Simulation summary

Task: estimate the r2SCAN meta-GGA result for Sc2Pt3Ge in P63/mmc.
Answer: cell volume per atom 16.9 Å^3/atom

Task: estimate the r2SCAN meta-GGA result for Mg2AgTl in Cmcm.
Answer: cell volume per atom 21.6 Å^3/atom

Q: What does r2SCAN+U+rVV10 give for CsMn3Br6 in I4/mmm?
A: The cell volume per atom is 32.7 Å^3/atom.

Task: estimate the DFT (PBE) result for rock-salt HoS.
Answer: cell volume per atom 20.7 Å^3/atom
As measured, HoS (Fm-3m) has a volume of 20.40 Å³/atom (diffraction).

Q: What does r2SCAN meta-GGA give for NaYSn in P63/mmc?
A: The cell volume per atom is 26.9 Å^3/atom.

Task: estimate the r2SCAN meta-GGA result for monoclinic NiP2.
Answer: cell volume per atom 14.7 Å^3/atom
In the lab, it shows a volume of 14.59 Å³/atom (diffraction).

Q: What does r2SCAN+rVV10 give for SbBr3 in R-3 (spin polarisation off)?
A: The cell volume per atom is 35.3 Å^3/atom.
When SbBr3 (P212121) is measured, the volume is 34.39 Å³/atom (diffraction).

Task: estimate the r2SCAN meta-GGA result for MgBe3O4 in P-43m.
Answer: cell volume per atom 8.0 Å^3/atom